Simulation summary

crystal, symmetry, lab value, method, calculated minimum direct energy gap [eV]
cubic perovskite strontium titanium oxide, -, smallest direct gap 3.85 eV (spectroscopic ellipsometry at room temperature), GW (G₀W₀@PBE), 3.669
Zr2GeSiO8, "Cmmm, #65", -, HSE06@PBE, 3.200